Computed values

LaRh3Pb2 (P6/mmm), neutral Rh vacancy
functional: r2SCAN meta-GGA
change of the net moment by a vacancy: 0.00 μB

BiGdO3 (R-3)
functional: r2SCAN meta-GGA
computed band gap: 3.13 eV
experiment: BiGdO3 (fluorite-type cubic, Fm-3m): band gap 2.25 eV (powder, UV-Vis diffuse reflectance)